crystal & symmetry & system & method & result & experimental value \\
\hline
WCoY$_{2}$O$_{6}$ & R-3, #148 & - & r2SCAN-L & magnetic moment per atom 0.30 μB per atom & - \\
Ni$_{3}$PtBa$_{2}$ & R-3m, #166 & - & HSE06 hybrid DFT & V/N 18.7 A^3/atom & - \\
Co$_{2}$AlTi & P4/mmm, #123 & - & SevenNet-l3i5 (machine-learned potential) & formation energy from the elements -0.60 eV per atom & Co2AlTi (Fm-3m): formation enthalpy = -220 kJ/mol (powder, 298 K, high-temperature direct synthesis calorimetry) \\
C$_{17}$H$_{22}$B$_{10}$ & P-1, #2 & P = 0.5 GPa & DFT-LDA & electron effective mass 4.51 m_0 & - \\
BiTl$_{2}$SbO$_{8}$ & Immm, #71 & - & MS1 & V/N 14.1 A^3/atom & - \\
InBPSb & Pmmm, #47 & - & DFT (PBEsol) & V/N 19.1 A^3/atom & - \\
PbCd4S3Se2 & R3m & - & r2SCAN meta-GGA & V/N 28.5 A^3/atom & - \\
Mg$_{3}$Ni$_{2}$Y & P6/mmm, #191 & - & HSE06 hybrid DFT & D(E) averaged from about 0.2 eV below to about 0.2 eV above E$_{F}$ 0.478 states/eV per atom & - \\
Sn$_{2}$CrO$_{6}$ & P4$_{2}$/mnm, #136 & - & DFT (PBEsol) & RI at 589 nm 2.485; RI at 193 nm 1.859; k at 193 nm 1.319 & - \\
Ni$_{3}$Te$_{4}$ & R-3m, #166 & P = 15 GPa & r2SCAN meta-GGA & volume change -13.87 % & - \\
SnGe$_{4}$Si$_{7}$ & P3m1, #156 & under biaxial strain of +1.5% in the (0001) plane & DFT (PBEsol) & V/N 22.5 A^3/atom & - \\
Ag$_{4}$ScCa$_{2}$Ge$_{3}$ & P-4m2, #115 & - & DFT (PBEsol) & lowest zone-centre optic mode frequency (negative when imaginary) 51.48 cm⁻¹ & - \\
CuPo & F-43m, #216 & - & r2SCAN+SOC & D(E) averaged from about 0.2 eV below to about 0.2 eV above E$_{F}$ 0.570 states/eV per atom; mean Fermi velocity ⟨v$_{F}$⟩ 6.025 10⁵ m/s & - \\
K$_{3}$TeO$_{3}$F$_{3}$ & R3, #146 & under biaxial strain of -1.5% in the (0001) plane & SevenNet-l3i5+D3(BJ) (machine-learned potential) & V/N 17.1 A^3/atom & - \\
SnGe$_{4}$S$_{3}$Te$_{2}$ & R3m, #160 & under biaxial strain of +1.6% in the (0001) plane & r2SCAN meta-GGA & strain component in the direction normal to (0001) -2.463 % & - \\
6H-silicon carbide & - & [11-20]–[1-100] shear strain: +3.6% & r2SCAN meta-GGA & hole effective mass (harmonic mean over directions) 0.636 m_0; energy difference ΔE with respect to the unstrained lattice 8.668 meV/atom; stress in shear 7.470 GPa & unstrained SiC (6H, P63mc): hole mass = 1 m_e \\